First-principles data

With DFT (PBEsol), we obtain for the (100) USbS surface [No. 129] (10.0 Å film) a near-Fermi-level density of states (DOS, window half-width ≈ 0.2 eV) of 1.793 states/eV per atom, a spin polarization around the Fermi energy of 86.94 % and a largest atomic spin magnetic moment of 1.970 μ_B.
Calculations on Sc<sub>3</sub>YAs<sub>4</sub> [No. 65] with SevenNet-l3i5 (machine-learned potential) yield an average volume per atom of 21.8 A^3/atom.
Calculations on a neutral missing Mn atom in IrMn<sub>3</sub>Nb<sub>2</sub> [No. 194] (36-atom cell) with r2SCAN meta-GGA (remark: doubtful: the moment doesn't fit the electron count, so bands are partly filled on this k-mesh) yield a total spin moment m<sub>s</sub> of the cell of 14.14 μ_B and a largest atomic spin magnetic moment of 2.829 μ_B.
With DFT (PBEsol), we obtain for an Ag-on-Pd substitution (site 1 of 2) in Au<sub>3</sub>Pd<sub>4</sub>Y [No. 51] (1 in 16) a length of lattice vector a of 9.253 angstrom, a cell length b of 5.919 angstrom, a c-axis length of 4.875 angstrom, an average distance from the dopant site to its 12 nearest neighbors of 2.881 angstrom and an atomic volume change ΔΩ/Ω<sub>0</sub> of 0.445 %.
Calculations on a two-dimensional (2D) nanosheet of Sb<sub>2</sub>SSe<sub>2</sub> [No. 160] (3 layers) with TASK (remark: doubtful) yield an E<sub>vac</sub> − E<sub>CBM</sub> of 5.33 eV.
With HSE06 hybrid DFT, we obtain for a neutral O interstitial in TlGeVCl<sub>6</sub> [No. 149] (27-atom cell) (remark: doubtful) a calculated max. energy gap near E<sub>F</sub> of 0.877 eV.
Calculations on an As-on-O substitution (site 2 of 6) in ZrSc<sub>3</sub>O<sub>6</sub> [No. 11] (1 in 24) with r2SCAN meta-GGA yield a substitution energy E<sub>sub</sub> of 7.54 eV.
Calculations on an O-on-N substitution (6-fold site) in Mg<sub>3</sub>N<sub>2</sub> [No. 194] (1 in 28) with DFT-LDA yield a calculated max. energy gap near E<sub>F</sub> of 1.222 eV and a calculated E<sub>LUMO</sub> − E<sub>HOMO</sub> of 0.000 eV. Measurements on undoped Mg3N2 (Ia-3) find a band gap of 2.8 eV.
Calculations on Co<sub>3</sub>Fe<sub>2</sub>Pt<sub>4</sub>Mn [No. 10] with r2SCAN meta-GGA yield a near-Fermi-level density of states (DOS, window half-width ≈ 0.4 eV) of 0.768 states/eV per atom, a spin polarization around the Fermi energy of -56.11 % and a largest atomic spin magnetic moment of 3.651 μ_B.
With HSE06 hybrid DFT, we obtain for the (100) MnW<sub>4</sub> surface [No. 87] (10.3 Å film) (remark: doubtful: it includes the strain energy of another functional's geometry) a surface energy σ of 3.21 J m-2.
With HISS+SOC, we obtain for a sheet of ScSe2 [P-1] (3 layers) (remark: doubtful) an electron band mass of 1.19 m_0.
With HSE12, we obtain for Y5CS5 [C2/m] a calculated bandgap of 0.00 eV.